Simulation summary

GGA-PBE predicts that CoWP [Pnma, #62] (+1.5% shear deformation between [100] and [010]) (remark: doubtful: the average over energy may be far from the value at the Fermi level itself, and can even change the other way) has an electronic density of states near the Fermi level (within about 0.4 eV) of 0.637 states/eV per atom.
GGA-PBE gives WRu3 [Pm-3m, #221] an elastic stiffness constant C44 of 227.8 GPa, a Poisson's ratio (Hill) of 0.274, a longitudinal wave speed c_L in a polycrystal of 6.234 km/s, a transverse sound velocity v_t of the polycrystalline aggregate of 3.478 km/s and a θ_D^el of 473.9 K.
HSE gives a two-dimensional structure of H2FeO2 a theoretical energy band gap of 1.44 eV.
PET-OMat-S (machine-learned potential) gives NaAg2PS4 [I-42m, #121] a volume per atom of 22.9 Å3/atom.
GGA-PBEsol gives antifluorite Li2Se a mass per unit volume of 2.933 g/cc, an average nearest-neighbour interatomic distance of 2.575 angstrom, an a-axis lattice constant of 5.946 angstrom and a ⟨d_NN⟩ (Li site, 4-fold coordination) of 2.575 angstrom. When it is measured, the density is 2.83 g/cm³ (fluorite, X-ray) and a = 6.01 Å (cF12).
GGA-PBEsol predicts that Fe2Co3Ni3 [Pmmm] (+3% biaxial strain in the (001) plane) has a net magnetization of 1.48 μB/atom.
GGA-PBE gives BaRbFe4As4 [Cmmm, #65] (FM ordering) an a-axis lattice constant of 5.449 angstrom, a cell parameter along the b axis of 13.56 angstrom, a lattice parameter c of 5.450 angstrom, a mass per unit volume of 6.153 g/cc and an average nearest-neighbour interatomic distance of 2.547 angstrom.
HSE03 predicts that SnCdSSe [Pmc2_1, #26] (lattice fixed to that of SnGeSSe) has a theoretical energy band gap of 0.00 eV.
GGA-PBE gives SrMn12Fe [Fm-3c, #226] a net magnetization of 0.00 μB/atom.
PBE+D3(BJ) gives MnBi2Te4 [R-3m] (-3% uniaxial strain along [11-20]) a maximum site-projected spin moment of 4.153 Bohr magnetons, an energy relative to the unstrained structure of 4.629 meV atom⁻¹ and a σ_uniaxial (tensile > 0) of -1.614 GPa. Measurements on unstrained MnBi2Te4 (R-3m) find an ordered moment of 4.04 μB (for Mn, 10 K, neutron powder diffraction).
PET-OMat-S (machine-learned potential) gives CrFeAl2Ge2 [P-4m2, #115] (+2% biaxial strain parallel to (100)) an energy relative to the unstrained structure of 8.563 meV atom⁻¹ and a mean in-plane stress σ_∥ (positive = tensile) of 4.301 GPa.
r2SCAN+rVV10 gives ordered SnS0.5Te0.5 [Pm, #6] (-1.5% biaxial strain parallel to (010)) a theoretical energy band gap of 0.00 eV.
GGA-PBE predicts that La5YO9 [R3, #146] has a theoretical direct band gap of 4.048 eV.
PET-OMat-S (machine-learned potential) gives Fe2CoPdNi4 [Pmmm, #47] (under uniaxial strain of -1.5% in the [010] direction) an energy relative to the unstrained structure of 1.240 meV atom⁻¹ and a σ_uniaxial (tensile > 0) of -2.257 GPa.
GGA-PBEsol gives CaHfAg2Sn4 [P4/mmm] (-1.5% uniaxial strain along [110], other dimensions held) an electronic density of states near the Fermi level (within about 0.2 eV) of 0.416 states/eV per atom, an energy relative to the unstrained structure of 2.129 meV atom⁻¹ and a σ_uniaxial (tensile > 0) of -1.951 GPa.
GGA-PBEsol gives Al4Zr2C5 [R-3m, #166] (+1.5% equibiaxial strain in (0001), other strain components zero) an electronic density of states near the Fermi level (within about 0.4 eV) of 0.174 states/eV per atom, an energy relative to the unstrained structure of 8.033 meV atom⁻¹ and a mean in-plane stress σ_∥ (positive = tensile) of 7.084 GPa.
r²SCAN predicts that Ru5Ir [R32, #155] (-3% strain along the [11-20] axis, no transverse cell relaxation) has an average nearest-neighbour interatomic distance of 2.633 angstrom, a minimum first-shell distance around Ru of 2.631 angstrom and a maximum first-shell bond length around ruthenium of 2.717 angstrom.
GGA-PBEsol predicts that NaAlTe2 [I4/mcm] (+1.5% uniaxial strain along [100]) has a theoretical energy band gap of 1.24 eV.
rev-vdW-DF2 predicts that cubic SrTiO3 [Pm-3m] (+1.5% uniaxial strain along [111]) (remark: without LO-TO splitting) has a maximum zone-center phonon frequency (no LO-TO splitting) of 509 cm^-1. In the lab, unstrained SrTiO3 (cubic perovskite, Pm-3m) shows a highest zone-centre phonon of 544 cm⁻¹ (single crystal, 300 K, infrared ellipsometry).
PET-OMat-S (machine-learned potential) gives monoclinic ZrO2 [P2_1/c, #14] (+1.2% shear deformation between [010] and [001]) an energy relative to the unstrained structure of 0.434 meV atom⁻¹ and a stress in shear of 0.960 GPa.
PBE+D3(BJ) predicts that AuBiCl4 [Cmmm] (at 1.5 GPa) has an a-axis lattice constant of 8.736 angstrom, a cell parameter along the b axis of 9.411 angstrom, a lattice parameter c of 3.987 angstrom, a mass per unit volume of 5.550 g/cc, an average nearest-neighbour interatomic distance of 2.667 angstrom and a minimum first-shell distance around Au of 2.609 angstrom.
MACE-MPA-0 (machine-learned potential) predicts that TiPtSi2 [P4/mmm, #123] (remark: doubtful: the cell is unstable against strain in DFT) has a bulk elastic modulus of 202 GPa.
GGA-PBEsol gives ZrWO5 [I4mm, #107] an electron effective mass of 0.42 m_e.
HSE06@PBE gives antifluorite Li2O a theoretical energy band gap of 6.70 eV. As measured, it has a band gap of 8.0 eV.